Computed values

compound; symmetry; system; theory; remark; result; lab value
Ba3Ru2O7; I4/mmm, no. 139; ε_[001] = +2%, uniaxial; DFT (LDA); doubtful; "DOS near EF (about ±0.4 eV) 0.627 states/eV per atom; max. atomic spin moment ms 0.270 μ_B"; -
MgAg6Cl8; Fm-3m, no. 225; -; GFN1-xTB (tight binding); without LO-TO splitting; highest Γ-point phonon frequency 240 cm-1; -
AuInB2C2; P-3m1, no. 164; at a pressure of 3 GPa; DFT-PBEsol; -; "cell length a 2.792 angstrom; c-axis lattice parameter 9.738 angstrom; mass per unit volume 9.028 g cm⁻³; average nearest-neighbour interatomic distance 2.006 angstrom; ⟨d⟩ from the Au site to its 18 NNs 2.811 angstrom"; -
WMoS4; P-6m2; +0.5% uniaxial strain along [0001]; rev-vdW-DF2; -; volume per atom 18 Å³/atom; -
Sn2SiGe7C10; C2, no. 5; applied [100]–[001] shear of +1.5%; DFT (r2SCAN); -; electron effective mass m* 0.34 m_0; -
MgAl2; P-3m1; -; DFT (LDA); -; calculated bandgap 0.0 eV; -
CuAlSn2O6; R3, no. 146; -; DFT-PBE; doubtful; DOS near EF (about ±0.2 eV) 0.160 states/eV per atom; -
NiVAs2; Pmn2_1, no. 31; ε_[100] = +1.6%, uniaxial; DFT-PBE; -; "DOS near EF (about ±0.2 eV) 0.496 states/eV per atom; DOS spin polarization near EF -51.24 %; max. atomic spin moment ms 1.032 μ_B"; -
marcasite-type RuSb2; Pnnm, no. 58; -; rev-vdW-DF2; -; "Voigt–Reuss–Hill shear modulus 75.08 GPa; Young's modulus (Voigt–Reuss–Hill average) 183.7 GPa; polycrystalline Poisson's ratio ν (Hill average) 0.224; isotropic aggregate VP 4.984 km/s; aggregate shear-wave velocity VS 2.974 km/s; θD^el 347.3 K"; Debye temperature = 359 K (single crystal, calorimetric, specific heat)
Ru3Ga; Fm-3m, no. 225; -; DFT (LDA); -; magnetic moment per atom 0.3 Bohr magnetons per atom; -
YAuCu4; F-43m; -; DFT-PBE; -; DOS near EF (about ±0.2 eV) 0.562 states/eV per atom; -
Cu6SbAsSe8; Amm2, no. 38; -; DFT (r2SCAN); -; first-shell As bond distance (max.) 2.484 angstrom; -
Cd2Hg3ZnTe6; P3m1, no. 156; P3m1-ordered, unlike-pair fraction 20%; DFT (r2SCAN); -; volume per atom 34 Å³/atom; -
LiScF4; R-3m; -; DFT-PBE; -; bulk modulus B 70 GPa; -
LiCa3MgB3N6; R-3m, no. 166; +1.2% (0001) biaxial strain; BLYP; -; volume per atom 13 Å³/atom; -
Zr2TiGeO8; Cm, no. 8; +2% (100) biaxial strain; rigid-ion Morse (force field); -; volume per atom 14 Å³/atom; -
calcite-type VBO3; R-3c; spins ferromagnetic; DFT (r2SCAN); -; magnetic moment per atom 0.4 Bohr magnetons per atom; VBO3 (R-3c): net moment = 0.362 μB/atom (from static magnetisation)
MgZnO2; Pmn21; -3% uniaxial strain along [010]; GW (G0W0 from PBE); -; calculated bandgap 3.5 eV; Mg0.5Zn0.5O (alloy): band gap = 4.5 eV (film, metastable solid solution)
TiGeO4; Cmmm, no. 65; +0.8% (001) biaxial strain; GW (G0W0 from PBE); -; calculated bandgap 2.8 eV; -
ordered WSe1.5S0.5; -; 2D form, biaxial in-plane strain ε = +2%; DFT-PBE; -; min. optical phonon freq. at Γ (imag. as negative) 93.18 cm-1; -
Cd2Si2Sb3I3; Cm, no. 8; -; DFT (LDA); -; volume per atom 28 Å³/atom; -
Ga8P3As3Sb2; Pm, no. 6; -; PET-MAD-S 1.6 (machine-learned potential); -; volume per atom 23 Å³/atom; -
As2Te2Se; R3m, no. 160; -; GW (G0W0 from PBE); doubtful; calculated bandgap 0.3 eV; "As2Te2Se (amorphous): optical gap = 0.83 eV (298 K, glass; edge at 15% transmission, 0.178 cm thick (absorption about 8 cm-1), optical transmission)"
Pb2HfZrO6; I4mm, no. 107; +2% (110) biaxial strain; DFT (r2SCAN); -; "E(ε) − E(0) 8.588 meV atom⁻¹; average in-plane normal stress (+ tensile, − compressive) 4.736 GPa"; -